tetragonal Co₂GdGe₂ in No. 139 was studied in r2SCAN meta-GGA (remark: doubtful), where its spin polarisation near the Fermi level equals 12.38 %.
Within vdW-DF, rhombohedral In₃Sc₄N₇ in No. 166 (R-3m order with 43% unlike pairs) is found to have a formation energy of -1.15 eV/atom.
Within PET-OMat-S+D3(BJ) (machine-learned potential), BiSb3S3Te3 in R3m is found to have a volume of 28.2 Å³/atom.
Within revPBE, monoclinic Se in No. 12 is found to have a volume of 23.8 Å³/atom. Measurements on Se (P21/c) find a volume of 29.25 Å³/atom (150 K, diffraction).
monoclinic W₂Se₃S in No. 8 (+3% biaxial strain in the (100) plane) was studied in GW (G0W0 from PBE), where its computed smallest direct gap equals 1.712 eV.
Within DFT (PBE), orthorhombic Ti₂PbBaO₆ in No. 38 (-1.5% biaxial strain in the (001) plane) is found to have an energy relative to the unstrained cell of 5.946 meV/atom and a mean in-plane stress, positive in tension of -4.990 GPa.
Within DFT (PBE), trigonal CuScTe₂ in No. 156 (+2% uniaxial strain along [11-20], other dimensions held) is found to have an energy relative to the unstrained cell of 2.747 meV/atom and a uniaxial stress, positive in tension of 1.730 GPa.
Within DFT (PBE), a sheet of Mo₂SeTe₃ (-1% uniaxial strain along a shortest lattice vector) is found to have a transverse strain in the plane of 0.222 %.
Within DFT-LDA, Ag3PO4 in C2/c (+1% biaxial strain in the (010) plane) is found to have a mean electron effective mass of 0.61 m_e.
spinel Sc₂ZnO₄ was studied in DFT (PBE) (remark: without LO-TO splitting), where its highest zone-center phonon frequency equals 603 cm-1.
tetragonal Sn₆Ni₂Co in No. 139 was studied in DFT-LDA, where its volume equals 19.2 Å³/atom.
Within DFT (PBEsol), orthorhombic NiCoRuSi₆ in No. 44 is found to have a lattice constant a of 3.787 Å, a lattice constant b of 5.529 Å, a lattice constant c of 11.49 Å, a density of 5.348 g/cm³ and a mean distance to the nearest neighbour of 2.318 Å.
Within GW (G0W0 from PBE), 2H-WSe₂ in No. 194 (remark: doubtful) is found to have a computed smallest direct gap of 1.944 eV. When it is measured, the smallest direct gap is 1.62 eV (spectroscopic ellipsometry).
Within WC, monoclinic SnSi₃O₈ in No. 12 (+2% biaxial strain in the (010) plane) is found to have a computed band gap of 2.90 eV.
cubic Ta₂Ba₂O₇ in No. 227 was studied in MACE-MPA-0+D3(BJ) (machine-learned potential), where its shear modulus (Hill average) equals 76.99 GPa, its Young's modulus (Hill average) equals 196.1 GPa, its elastic constant C11 equals 220.5 GPa, its elastic constant C12 equals 106.2 GPa, its elastic constant C44 equals 94.01 GPa and its Poisson's ratio (Hill average) equals 0.274.
Rb4ZrSe4 in P-43m was studied in DFT (PBEsol) (remark: without LO-TO splitting), where its highest zone-center phonon frequency equals 272 cm-1.
Within DFT (PBEsol), PdAuAg6 in P4/mmm (-2.4% biaxial strain in the (001) plane) is found to have a density of states within about 0.2 eV of the Fermi level of 0.206 states/eV per atom, an energy relative to the unstrained cell of 7.326 meV/atom and a mean in-plane stress, positive in tension of -3.221 GPa.
rhombohedral Zn₂Cd₂S₃Se in No. 160 was studied in r2SCAN meta-GGA, where its computed smallest direct gap equals 0.969 eV.
Ge2Al2Te5 in P-3m1 (at 4 GPa) was studied in DFT-LDA, where its volume equals 23.7 Å³/atom.
orthorhombic WTiO₅ in No. 26 was studied in DFT (PBEsol), where its computed smallest direct gap equals 2.316 eV.
rock-salt CsCl in Fm-3m was studied in PBEsol+D3, where its volume equals 40.7 Å³/atom. Measurements on it find a volume of 43.24 Å³/atom (diffraction).
tetragonal Mo2B in I4/mcm was studied in DFT (PBEsol), where its volume equals 11.9 Å³/atom. Experiment gives it a volume of 12.15 Å³/atom (diffraction).
Within r²SCAN+D3(BJ), rhombohedral Al₂PAs in No. 160 is found to have a formation energy of -0.66 eV/atom.
Within DFT (PBE), tetragonal TiScLa₂O₆ in No. 123 (at 6 GPa) is found to have a computed band gap of 0.00 eV.
Within DFT (PBE), Tm2CrPtGe2 in Pmmn is found to have a lattice constant a of 4.283 Å, a lattice constant b of 13.97 Å and a lattice constant c of 7.705 Å.
Within PW91, a sheet of Mo2ReS3Se3 (remark: doubtful) is found to have a work function of 4.06 eV.
Within PET-OMat-S (machine-learned potential), rhombohedral Ag₆SiWO₈ in No. 146 is found to have a volume of 16.0 Å³/atom.
Within DFT (PBE), GaAlN2 in Cm (-1% biaxial strain in the (001) plane) is found to have a lattice constant a of 11.54 Å, a lattice constant b of 3.141 Å, a lattice constant c of 7.568 Å, a density of 4.687 g/cm³, a mean distance to the nearest neighbour of 1.914 Å and a shortest distance from Ga to its first shell of neighbours of 1.938 Å.
Sb2S3 in C2/m (-4.5% uniaxial strain along [100]) was studied in revPBE+D3(BJ), where its volume equals 22.1 Å³/atom. In the lab, unstrained Sb2S3 (Pnma) shows a volume of 24.36 Å³/atom (diffraction).
Within MACE-MPA-0 (machine-learned potential), tetragonal V₈CN in No. 123 (remark: without LO-TO splitting) is found to have a highest zone-center phonon frequency of 647 cm-1.
Within HSE06@PBE, orthorhombic NbInO₄ in No. 65 (on the lattice of BiNbO4) is found to have a computed band gap of 3.48 eV.
tetragonal Ga₂InN₃ in No. 119 (-2% biaxial strain in the (001) plane) was studied in DFT (PBEsol) (remark: without LO-TO splitting), where its highest zone-center phonon frequency equals 668 cm-1.